{"formula": "BaPdO3", "sg": "P63/mmc", "xc": "GGA-PBEsol", "volume [Å³/atom]": 14.5}
{"formula": "Ca₃NAs", "sg": "P6₃/mmc, No. 194", "xc": "r²SCAN", "volume [Å³/atom]": 22.0, "measured": "Ca3NAs (Pnma): volume 21.59 Å³/atom (diffraction)"}
{"formula": "Nb₅Ga", "sg": "P2/m, No. 10", "case": "+1.5% strain applied along the [100] axis", "xc": "optPBE-vdW", "volume [Å³/atom]": 17.8}
{"formula": "CaYPt₂Cd", "sg": "C2, No. 5", "xc": "r²SCAN", "volume [Å³/atom]": 21.9}